Calculated properties

compound; symmetry; case; functional; result; lab value
Al1 In1 N2; Cm; +0.75% isotropic strain within the (001) plane; vdW-DF2; CBM effective mass 0.19 m₀; -
Ge1 Si1; I4̄m2; -; GFN1-xTB (tight binding); computed electronic band gap 0.30 eV; Si0.5Ge0.5 (alloy, amorphous): optical gap = 1.43 eV (film, hydrogenated a-Si,Ge:H, about 50 at.% Ge, magnetron sputtered, Tauc plot)
O9 Pb3 Ti1 Zr2; Cm; +0.75% [001] uniaxial strain; CHGNet 0.3.0+D3(BJ) (machine-learned potential); "energy relative to the unstrained structure 0.253 meV per atom; tension-positive uniaxial stress 0.771 GPa"; -
hafnium orthosilicate; F4̄3m; -2.4% [111] uniaxial strain; r2SCAN+SOC; cell volume per atom 22.8 Å³ per atom; unstrained HfSiO4 (I41/amd): volume = 10.73 Å³/atom (diffraction)
chromium diselenide; -; sheet, ΔL/L_0 = +4% along the in-plane direction orthogonal to a shortest lattice vector, other dimensions clamped; SevenNet-l3i5 (machine-learned potential); "energy relative to the unstrained structure 6.816 meV per atom; uniaxial membrane stress (negative in compression) 1.508 N/m"; -
K2TlScBr6; Fm-3m; at 4 GPa; DFT (PBEsol); cell volume per atom 31.9 Å³ per atom; -
B1 In1 N2; P6̄m2; -; vdW-DF2; ΔH_f 0.98 eV per atom; -
polar orthorhombic zirconium oxide; -; ε_biax = +2% in the (001) plane, all other strains zero; HSE06@PBE; computed smallest valence-to-conduction band gap at the same k-point 6.073 eV; unstrained ZrO2 (monoclinic, P21/c): smallest direct gap = 5.3 eV (electron energy loss spectroscopy)
Sc3 Ta2; P3m1; -; PET-OMAD-S (machine-learned potential); ΔH_f 0.18 eV per atom; -
Co1 Nb1 S4; -; sheet, +0.5% uniaxial strain along the shortest lattice vector; DFT (PBE); in-plane transverse strain -0.094 %; -
As1 O1 Sb1 Zn1; P4/nmm; -; r2SCAN meta-GGA; cell volume per atom 17.0 Å³ per atom; -
Ge3 N8 Si3; R3̄m; +2.4% [0001] uniaxial strain, lateral dimensions fixed; r2SCAN meta-GGA; computed smallest valence-to-conduction band gap at the same k-point 2.925 eV; -